Simulation summary

Q: What does r2SCAN+rVV10 give for K3TaTe2S2 (space group Fmm2)?
A: The volume per atom is 34 Å³ per atom.

Q: What does r2SCAN+rVV10 give for C22H26CdN4O6 (space group C2)?
A: The volume per atom is 9 Å³ per atom.

Task: estimate the DFT (r2SCAN) result for Ni3Pt3Ga2 (space group Pmmm).
Answer: volume per atom 13 Å³ per atom

Q: What does DFT (r2SCAN) give for BaSrCa2 (space group Cm)?
A: The volume per atom is 52 Å³ per atom.

Task: estimate the DFT (r2SCAN) result for Sc5ZrCu4 (space group P4/mmm).
Answer: volume per atom 18 Å³ per atom

Task: estimate the r2SCAN+rVV10 result for La3HfSb5 (space group P63/mcm).
Answer: volume per atom 28 Å³ per atom

Task: estimate the r2SCAN+rVV10 result for FrBrCl2 (space group R-3m).
Answer: volume per atom 33 Å³ per atom

Q: What does DFT (r2SCAN) give for ScCuSi3 (space group P2/m)?
A: The volume per atom is 16 Å³ per atom.

Task: estimate the DFT (r2SCAN) result for Mg3BiN (space group C2/m).
Answer: volume per atom 19 Å³ per atom

Q: What does r2SCAN+rVV10 give for C8H20Cl4MoO2 (space group P21/c)?
A: The volume per atom is 10 Å³ per atom.

Q: What does r2SCAN+rVV10 give for Rb3Y3HfSe8 (space group R-3m)?
A: The volume per atom is 31 Å³ per atom.

Measurements on Bi3Ni18AsS16 (I4/mmm) find a volume of 15.00 Å³/atom (diffraction).
Task: estimate the DFT (r2SCAN) result for Bi3Ni18AsS16 (space group I4/mmm).
Answer: volume per atom 15 Å³ per atom

Q: What does r2SCAN+rVV10 give for Li4GaBr5 (space group P3m1)?
A: The volume per atom is 27 Å³ per atom.

Experiment gives Ca2Os2O7 (Imma) a volume of 12.22 Å³/atom (diffraction).
Task: estimate the DFT (r2SCAN) result for pyrochlore Ca2Os2O7.
Answer: volume per atom 12 Å³ per atom

Task: estimate the DFT (r2SCAN) result for Zr5Ru6Sb (space group Immm).
Answer: volume per atom 17 Å³ per atom

Q: What does r2SCAN+U give for SrMnTaO5 (space group C2/c)?
A: The volume per atom is 13 Å³ per atom.